DFT results

With r²SCAN, we obtain for rhombohedral Mg$_{7}$Se$_{5}$Te$_{2}$ in R3m a calculated electronic band gap of 2.21 eV. With SOGGA11, we obtain for monoclinic SnGeSi$_{3}$ in C2/m a calculated electronic band gap of 0.00 eV. With optB88-vdW, we obtain for C2HBr5 in Pnma (at 1.5 GPa) a calculated electronic band gap of 2.47 eV. Calculations on triclinic Co$_{4}$FePtNi$_{12}$ in P-1 with HSE12 yield a calculated electronic band gap of 0.00 eV. Calculations on tetragonal InFeRh$_{4}$Al$_{2}$ in P4/mmm with PBEsol (remark: not the ground state) yield a calculated electronic band gap of 0.00 eV. With HSE12s, we obtain for WMoRu2 in P4/mmm a calculated electronic band gap of 0.00 eV. In experiments on U3O8 (Amm2), the band gap is 1.89 eV (film, UV-vis spectroscopy). With rVV10+U, we obtain for orthorhombic U$_{3}$O$_{8}$ in Cmmm (relaxed from C222) (remark: doubtful) a calculated electronic band gap of 0.00 eV. With r²SCAN, we obtain for hexagonal Mg$_{4}$IrPtAl$_{2}$ in P-6m2 ((0001) plane strained biaxially by -2%) a calculated electronic band gap of 0.00 eV.